Calculations on Ag1 Li2 Sn2 (space group #141) with DFT (r2SCAN) yield a V/N of 21.0 Å³/atom.

With r²SCAN+rVV10, we obtain for Cu2 Ge1 Mn1 Te4 (space group #121) a V/N of 27.4 Å³/atom.

With DFT (r2SCAN), we obtain for Ba2AgTl3 (space group Cm) a V/N of 32.7 Å³/atom.

With DFT (r2SCAN), we obtain for Ga2 N2 Ta1 Ti3 (space group #156) a V/N of 13.1 Å³/atom.

With r²SCAN+rVV10, we obtain for B1 Cs1 K2 S3 (space group #59) a V/N of 30.5 Å³/atom.

Calculations on K1 Mo1 O6 Sb1 (space group #46) with DFT (r2SCAN) yield a V/N of 15.5 Å³/atom.

With DFT (r2SCAN), we obtain for Ru5 Sc1 Zr4 (space group #123) a V/N of 17.1 Å³/atom.

Calculations on Ir4 Mg1 Si6 (space group #121) with DFT (r2SCAN) yield a V/N of 15.9 Å³/atom.

Calculations on Ag1 Li1 O8 Tc2 (space group #164) with DFT (r2SCAN) yield a V/N of 14.7 Å³/atom.

With DFT (r2SCAN), we obtain for Au2 Ga1 Pd6 (space group #136) a V/N of 15.4 Å³/atom.

Calculations on Cl3 H1 Ra1 (space group #14) with r²SCAN+rVV10 yield a V/N of 27.2 Å³/atom.

Calculations on B4 La1 Mn1 (space group #55) with DFT (r2SCAN) yield a V/N of 11.0 Å³/atom.

With DFT (r2SCAN), we obtain for Ge1 Ir1 Mn3 (space group #198) a V/N of 14.6 Å³/atom.

Experimentally, Cl6 Fe1 K3 Na1 (R-3c) has a volume of 26.28 Å³/atom (diffraction). With r²SCAN+U+rVV10, we obtain for Cl6 Fe1 K3 Na1 (space group #12) a V/N of 28.1 Å³/atom.

Calculations on La1 Pd4 Sn2 Sr1 (space group #187) with DFT (r2SCAN) yield a V/N of 23.1 Å³/atom.

Experiment gives La5Si3 (I4/mcm) a volume of 28.05 Å³/atom (diffraction). With DFT (r2SCAN), we obtain for La5Si3 (space group I4/mcm) a V/N of 28.4 Å³/atom.

Calculations on Cs1 Li1 Te4 Y2 (space group #63) with r²SCAN+rVV10 yield a V/N of 33.8 Å³/atom.

Calculations on Al1 Cu1 F6 (space group #148) with DFT (r2SCAN) yield a V/N of 10.6 Å³/atom.

Calculations on Cu2 Nd2 O5 (space group #55) with DFT (r2SCAN) yield a V/N of 12.0 Å³/atom.

With DFT (r2SCAN), we obtain for Au4 Ga2 La3 (space group #12) a V/N of 23.7 Å³/atom.

With DFT (r2SCAN), we obtain for As1 Cu1 Pd3 (space group #11) a V/N of 14.6 Å³/atom.

With DFT (r2SCAN), we obtain for Ag2 Np1 S5 Sr2 (space group #12) a V/N of 23.7 Å³/atom.

Calculations on Ba5Ti4TaO15 (space group Cmmm) with r²SCAN+U yield a V/N of 13.1 Å³/atom.

Calculations on Pd7 Pt4 W1 (space group #2) with DFT (r2SCAN) yield a V/N of 15.0 Å³/atom.

Calculations on Al1 Ga1 Zn2 (space group #51) with DFT (r2SCAN) yield a V/N of 15.4 Å³/atom.

With DFT (r2SCAN), we obtain for F8 Rb1 Tc1 (space group #129) a V/N of 14.1 Å³/atom.

Calculations on Mg2 Mn1 Nb1 O6 (space group #1) with r²SCAN+U yield a V/N of 10.6 Å³/atom.

With r²SCAN+rVV10, we obtain for MoOCl4 (space group P-1) a V/N of 23.3 Å³/atom.

Calculations on Ga1 Zn2 (space group #227) with DFT (r2SCAN) yield a V/N of 16.0 Å³/atom.

With DFT (r2SCAN), we obtain for N2 O3 Zr8 (space group #12) a V/N of 14.8 Å³/atom.

Calculations on Al4 Cu1 La1 (space group #63) with DFT (r2SCAN) yield a V/N of 18.7 Å³/atom.

Experiment gives HoZn (Pm-3m) a volume of 22.33 Å³/atom (diffraction). Calculations on B2 HoZn with DFT (r2SCAN) yield a V/N of 21.9 Å³/atom.